Computed values

## HfNb3O8 [C2/m]
LAK results
density of states within about 0.4 eV of the Fermi level: 0.515 states/eV per atom

## WO3 [P-421m]
r2SCAN meta-GGA results
remark: doubtful
hole mass (harmonic mean over directions): 1.683 m_e

## InAlSe3 [R32]
GGA-PBE results
bulk modulus: 64 GPa

## GeSc4Te7 [P-3m1]
DFT-LDA results
hole mass (harmonic mean over directions): 0.400 m_e

## rhombohedral Al2 Ga1 La1 O6 [R3]
GGA-PBEsol results
mean electron effective mass: 0.37 electron masses

## corundum-type titanium(III) oxide, +1% strain applied along the [0001] axis
GGA-PBEsol results
volume: 10.2 Å³ per atom
expt.: unstrained Ti2O3 (R-3c): volume 10.53 Å³/atom (diffraction)

## tetragonal ordered Ge0.25Si0.75 [P-4m2]
GGA-PBEsol results
calculated band gap: 0.24 eV

## L12 PdPt3
r2SCAN meta-GGA results
density of states within about 0.2 eV of the Fermi level: 1.734 states/eV per atom